Ge₅Sn₇ [P3m1] by MACE-MPA-0 (machine-learned potential) => bulk modulus B_0 44 GPa
SnZrSSe₃, sheet by HSE06 => electron affinity χ 5.94 eV
SnMoTe₄ [P-6m2] by LDA (VWN) => DOS within ~0.2 eV of E_F 0.397 states/eV per atom
zirconium disulfide, sheet, -1.5% uniaxial strain along the shortest lattice vector by PBE0@PBE => electron affinity χ 4.54 eV
In2GaAl3As6 [P3m1] by r2SCAN => Debye temperature (elastic) 323.7 K
Ga₆AsSb₅ [P3m1] by LDA => V/N 26.9 Å^3/atom
Pb8Cd2S5Te5 [Cm] by SevenNet-0 (machine-learned potential) => V/N 30.7 Å^3/atom
cubic strontium titanate by vdW-DF (remark: doubtful) => hole conductivity effective mass (directional harmonic mean) 1.221 m₀
In₁₂P₆BiSb₄As [Cm] by PBEsol => V/N 29.5 Å^3/atom
ZB indium phosphide by PBE => ν (Hill average) 0.277, empirical Vickers hardness estimate 4.725 GPa, v_L (polycrystal) 4.705 km s⁻¹, S-wave velocity of the polycrystalline material 2.612 km s⁻¹, Debye temperature (elastic) 290.9 K [experimental value: Poisson's ratio 0.36, Knoop hardness 4.51 GPa, longitudinal speed of sound 5.13 km/s (zincblende, 300 K), transverse speed of sound 3.103 km/s (zincblende, 300 K, one of two shear modes), Debye temperature 422 K (300 K, calorimetric)]
ordered In₀.₅Ga₀.₅Sb [P3m1] by PET-MAD-S 1.6+D3(BJ) (machine-learned potential) => V/N 31.4 Å^3/atom
ordered ZnSe₀.₇₅Te₀.₂₅, sheet by HSE06 => calculated bandgap energy 2.72 eV
tin diselenide [Ibam], +1% [100] uniaxial strain by HSE06@PBE => calculated bandgap energy 2.17 eV [experimental value: unstrained SnSe2 (P-3m1): band gap 1.02 eV]
β-manganese pyrovanadate [C2/m], +1.2% [010] uniaxial strain by MACE-MPA-0 (machine-learned potential) => V/N 13.5 Å^3/atom [experimental value: unstrained Mn2V2O7 (C2/m): volume 12.85 Å³/atom (diffraction)]
WMo3S5Se3 [Cm], +1.6% biaxial strain in the (100) plane by PBE+D3(BJ) => hole conductivity effective mass (directional harmonic mean) 0.702 m₀, E_strain 7.324 meV per atom, ⟨σ_∥⟩ (tension positive) 3.931 GPa
ScBiAlInO6 [R3] by SevenNet-0 (machine-learned potential) => formation enthalpy -2.22 eV/atom